DFT results

SnSSe, two-dimensional crystal by GGA-PBEsol (remark: doubtful) → ionization potential 5.57 eV
zinc silicon nitride [No. 187] by DFT-LDA → volume 11.2 Å³/atom
indium nitride [No. 216] by DFT-LDA → volume 15.0 Å³/atom [experimental value: InN (P63mc): volume = 15.39 Å³/atom (diffraction)]
Hf5ZrN6 [No. 12], (001)-plane biaxial strain: -3%, cell clamped out of plane by GGA-PBE → density of states within about 0.4 eV of the Fermi level 0.276 states/eV per atom
Cs3ZnBr5 [No. 140], (001) plane strained biaxially by -1.5% by GGA-PBEsol (remark: doubtful) → hole mass (harmonic mean over directions) 1.686 m_e
AgMo3 [No. 123] by GGA-PBE → volume 16.4 Å³/atom
ordered SnS1.5Se0.5, two-dimensional crystal by GLLB-SC → hole mass (harmonic mean over directions) 0.511 m_e
Li2CuAs [Fm-3m] by vdW-DF-cx (remark: doubtful: the cell is unstable against strain in DFT) → elastic constant C11 37.79 GPa, elastic constant C12 61.22 GPa, elastic constant C44 61.60 GPa
Ga2InAsSb2 [Imm2] by PET-OMat-S (machine-learned potential) → elastic Debye temperature 237.5 K
Pd2NiPtGe4 [Pm], -0.8% biaxial strain in the (001) plane by GGA-PBEsol → lattice constant a 5.564 Å, lattice constant b 3.556 Å, lattice constant c 6.134 Å, density 10.36 g/cm³, mean distance to the nearest neighbour 2.433 Å, shortest distance from Pt to its first shell of neighbours 2.519 Å
Y2Sc5GaN8 [No. 123], (001) plane strained biaxially by -1% by GGA-PBEsol (remark: without LO-TO splitting) → highest zone-center phonon 617 cm-1
HCdOCl [No. 186], under uniaxial strain of -1.2% in the [11-20] direction by GLLB-SC → calculated smallest direct gap 4.720 eV
MgCdZn2O4 [No. 6] by GGA-PBEsol → formation energy -1.66 eV/atom
ordered Hf0.25Zr0.75O2 [No. 21] by DFT-LDA → bulk modulus 197 GPa
nickel selenide [No. 186] by GGA-PBE → calculated band gap 0.00 eV
ordered In0.5Ga0.5P [No. 156], under uniaxial strain of -1% in the [0001] direction by GW (G0W0@PBE) → calculated band gap 1.27 eV [experimental value: unstrained In0.5Ga0.5P (alloy, F-43m): band gap = 1.9 eV (298 K, direct, random alloy (disordered Ga/In))]
ordered Sn0.5Si0.5Se2 [No. 5], (010)-plane biaxial strain: -4.5%, cell clamped out of plane by GGA-PBE (remark: doubtful) → hole mass (harmonic mean over directions) 0.890 m_e
CoNi3Ge2Si2 [No. 6], (001)-plane biaxial strain: -2.25%, cell clamped out of plane by DFT-LDA → density of states within about 0.2 eV of the Fermi level 0.295 states/eV per atom
HfTi2IrSi4 [No. 6] by GGA-PBE → density of states within about 0.2 eV of the Fermi level 0.505 states/eV per atom
RuAuAg2 [No. 25] by GGA-PBE → density of states within about 0.2 eV of the Fermi level 0.731 states/eV per atom, mean Fermi velocity 3.569 10⁵ m/s
TiMoN2 [No. 187] by PET-OMAD-S (machine-learned potential) → shear modulus (Hill average) 194.0 GPa, Young's modulus (Hill average) 478.1 GPa, elastic constant C11 548.0 GPa, elastic constant C12 160.5 GPa, elastic constant C13 156.0 GPa, elastic constant C33 641.6 GPa
W2SSe3 [P-3m1], P-3m1 order with 5% unlike pairs by LDA (VWN) → calculated smallest direct gap 1.481 eV
Al2InN3 [No. 12] by LAK → calculated band gap 3.56 eV
Mn2GaAl2Ge [No. 99], (001) plane strained biaxially by -1.6% by MACE-MPA-0 (machine-learned potential) → energy relative to the unstrained cell 3.971 meV/atom, mean in-plane stress, positive in tension -2.763 GPa